Simulation summary

Ag2 Al4 Cu1 Pt1 (space group P3m1) by vdW-DF-C09 => electronic density of states near the Fermi level (within about 0.2 eV) 0.183 states/eV per atom
stannite copper cadmium tin selenide (space group I-42m), -1.2% biaxial strain in the (100) plane by CHGNet 0.3.0 (machine-learned potential) => cell volume per atom 25 Å^3/atom [measured: unstrained Cu2CdSnSe4 (I-42m): volume 24.26 Å³/atom (diffraction)]
Zn2ZrO4 (space group Imma) by r2SCAN+rVV10 => E_f -2.5 eV per atom
Bi1 F6 K2 Rb1 (space group R3) by PBEsol => compression modulus 26 GPa
carborundum (space group P42/mnm), -1% uniaxial strain along [100] by Tersoff (force field) => E_strained − E_unstrained 1.133 meV/atom, σ (uniaxial, tension positive) -3.430 GPa
As3 Cu1 Zr2 (space group P-4m2) by WC => cell volume per atom 18 Å^3/atom
As1 Ga4 P1 Sb2 (space group Pmm2), -0.75% uniaxial strain along [010] by PBEsol => cell volume per atom 25 Å^3/atom
Ge1 Ni8 Sn1 (space group C2/m), on the lattice of Pd8SnGe by PBEsol => electronic density of states near the Fermi level (within about 0.2 eV) 1.702 states/eV per atom, spin polarisation of the electronic states near the Fermi level -43.06 %, highest spin moment of any atom 0.311 Bohr magnetons
Ta3MoSi2 (space group Cmmm) by r²SCAN => frequency of the lowest Γ-point optical mode (negative values denote imaginary frequencies) 89.20 cm⁻¹
Hf2 Se6 Zr1 (space group Cm) by optB88-vdW (remark: doubtful: it includes the strain energy of another functional's geometry) => E_f -1.3 eV per atom
Cs2 O5 P2 S1 (space group Imm2), -2% biaxial strain in the (001) plane by HSE06 => calculated bandgap energy 5.6 eV
lutetium orthotantalate (space group I41/a) by r²SCAN => direction-averaged optical dielectric constant 4.370, directionally averaged long-wavelength refractive index 2.090, birefringence (ne − no) -0.059 [measured: LuTaO4 (M'-type fergusonite, P2/a, P2/c): electronic permittivity 4.18 (ceramic, 300 K, infrared reflectivity fit)]
Mo2 Nb2 Ru1 (space group I4/mmm) by PBEsol => cell volume per atom 16 Å^3/atom
Cd1 Ni5 (space group P4/mmm) by PET-OMat-S (machine-learned potential) (remark: without LO-TO splitting) => highest phonon wavenumber at q = 0 (without LO–TO splitting) 260 cm⁻¹
Ge1 O8 Si2 Ti1 (space group Immm), +1.6% biaxial strain in the (001) plane, other dimensions held by PBEsol => calculated direct gap Eg,dir 1.579 eV
N3 Nb1 Zr2 (space group P-3m1) by r²SCAN => ρ × λ parallel to the c axis 8.677 10⁻¹⁶ Ω m²
B2 MnPd, +2% biaxial strain in the (110) plane, other dimensions held by PET-OMat-S (machine-learned potential) (remark: not the ground state; without LO-TO splitting) => highest phonon wavenumber at q = 0 (without LO–TO splitting) 183 cm⁻¹
Ca1 Cd1 Cl2 O2 Pb1 (space group Cm) by LDA (remark: doubtful: it includes the strain energy of another functional's geometry) => E_f -1.9 eV per atom
Cu2 Ge1 La2 Sn1 (space group P-6m2) by PET-OMat-S (machine-learned potential) => E_f -0.6 eV per atom
Au2 C1 Sc2 (space group R-3m) by vdW-DF2 => electronic density of states near the Fermi level (within about 0.2 eV) 0.234 states/eV per atom
Al4 As1 P3 (space group R3m) by PBEsol+D3(BJ) (remark: doubtful: it includes the strain energy of another functional's geometry) => E_f -0.5 eV per atom
ferroselite (iron diselenide), at 8 GPa by r²SCAN => compression modulus 163 GPa [measured: FeSe2 (marcasite-type orthorhombic, Pnnm) at ambient pressure: bulk modulus 121.6 GPa (single crystal, 300 K, single-crystal X-ray microdiffraction in diamond anvil cell)]
KAlSeTe (space group I212121) by r2SCAN+SOC => calculated direct gap Eg,dir 2.972 eV
Li1 P3 Si2 (space group Imm2) by PBEsol (remark: doubtful: the gap is so narrow that the bands may be crossed or inverted) => calculated bandgap energy 0.0 eV